Computed values

Task: estimate the HSE06 result for orthorhombic magnesium germanium diarsenide (Pna21).
Answer: magnetic moment 0.0 μB per atom

Q: What does r²SCAN give for orthorhombic Hf3S4 (hafnium sulfide) (Pnnm)?
A: The volume is 19 Å³ per atom.

Q: What does optB86b-vdW give for tetragonal lead monosulfide (P4/ncc)?
A: The volume is 27 Å³ per atom.
In experiments on PbS (Fm-3m), the volume is 26.06 Å³/atom (250 K, diffraction).

Task: estimate the HSE06+D3 result for tetragonal CsAg2As (cesium silver arsenide) (I41/amd).
Answer: formation energy -0.1 eV per atom

Q: What does r²SCAN give for PdPtSe2 (P42/m) (temperature: 300, grain: 50)?
A: The share of the heat-carrying phonons' scattering that is by four-phonon collisions at 300 K by the Boltzmann equation in r2SCAN is 12.6 %, the free path beyond which half of the heat is carried at 300 K by the Boltzmann equation in r2SCAN is 147.7 nm and the share of the lattice thermal conductivity in r2SCAN at 300 K that is left in grains of 50 nm is 32 %.

Q: What does a photodiode's simulation (drift-diffusion, with HSE06's gap and carriers and r2SCAN+rVV10's spectrum) give for orthorhombic SrPb4Te5 (strontium lead telluride) (Immm) (wavelength: 850, thickness: 600, diameter: 5, bias: 1.2, gap: HSE06, bands: hse06)?
A: The photodiode bandwidth is 39.25 GHz, the quantum efficiency at 850 nm is 100 %, the bandwidth-efficiency product is 39.25 GHz and the saturation current density is 29976.9 A/cm².

Q: What does r²SCAN give for the (103) surface of CaNiCuP2 (P4/nmm) (no spin)?
A: The work function is 3.9 eV.

Q: What does a learned potential, on a structure that the potential relaxed and DFT didn't give for TmGeO (R-3m)?
A: The volume by a learned potential, on a structure that it relaxed and DFT didn't is 16.92 Å³ per atom, the formation energy by a learned potential, on a structure that it relaxed and DFT didn't is -2.329 eV per atom and the energy above rivals by a learned potential, on a structure that it relaxed and DFT didn't is 70 meV per atom.